First-principles data

[HISS] La2Pd3NiGa2 (No. 156), substitutional Hf impurity at the La site (14-fold site), 1 in every 8 substituted: electronic DOS in a window of about ±0.4 eV centered on the Fermi energy = 0.435 states/eV per atom
[DD-r2SCANH] tetragonal YNbO4 (I41/a): calculated band gap = 6.16 eV [measured: YNbO4 (monoclinic fergusonite, C2/c): band gap 4.56 eV (powder, 300 K, diffuse reflectance)]